- monoclinic ordered CrSe₁.₅S₀.₅ (Cm): r²SCAN+rVV10 (remark: doubtful: it relaxed to a cell whose proportions differ from the given one's by over 8%) bulk modulus 41 GPa
- Cs3AsO4 (P63), on the lattice of Tl3AsO4: DFT (PBEsol) (remark: without LO-TO splitting) top optical phonon 784 cm⁻¹
- monoclinic Rb₂PdAsP (P2₁/m): rMS-RPBEl computed band gap 1.22 eV
- CrMo3Ru2 (R-3m), +1.2% biaxial strain in the (11-20) plane: hybrid DFT (HSE06) volume 14.6 Å³ per atom
- cubic Y₃AlN (Pm-3m): PET-OMat-S (machine-learned potential) volume 21.8 Å³ per atom
- orthorhombic Cd₂AlPO₂ (Cmc2₁): DFT (PBEsol) (remark: doubtful) mean electronic relative permittivity 7.542, long-wavelength refractive index (mean over directions) 2.746
- trigonal TiAgAl₃ (P3m1): r²SCAN+rVV10+SOC computed band gap 0.00 eV
- monoclinic Sc₂InYN₄ (P2/m): DFT (r2SCAN) mean electron mass 0.33 electron masses
- HfNiSi (P4/nmm): DFT (r2SCAN) density 10.03 g/cm³, mean distance to the nearest neighbour 2.478 Å, lattice constant a 3.730 Å, lattice constant c 6.315 Å, mean distance from the Ni site to its 8 nearest neighbours 2.497 Å
- Pb3SnS2Se2 (Cmmm): DFT (r2SCAN) lattice constant a 8.541 Å, lattice constant b 12.10 Å, lattice constant c 4.270 Å, density 7.245 g/cm³, mean distance to the nearest neighbour 3.004 Å, shortest distance from Pb to its first shell of neighbours 3.020 Å
- SrNi2SiGe (Fmm2): hybrid DFT (HSE06) volume 17.3 Å³ per atom
- Ba3SrIn4N4 (I4mm): SG4 energy of formation -0.37 eV per atom
- tetragonal ZnCoB (P4/nmm): DFT (PBEsol) elastic constant C33 324.7 GPa, elastic constant C44 80.91 GPa, Drude plasma energy (mean over directions) 4.015 eV, Drude plasma energy (in the basal plane) 4.332 eV, Drude plasma energy (along c) 3.290 eV, resistivity times mean free path, ρλ (mean over directions) 17.84 10⁻¹⁶ Ω m²
- orthorhombic PdSn₂ (Pnnm): r²SCAN+rVV10 density of states within about 0.2 eV of the Fermi level 0.362 states/eV per atom
- Pb2SeS (C2/m): TASK computed band gap 1.40 eV [experiment: PbS0.5Se0.5 (alloy, Fm-3m): band gap = 0.33 eV (300 K)]
- GePdNi2Si2 (P4mm): WC density of states within about 0.2 eV of the Fermi level 0.466 states/eV per atom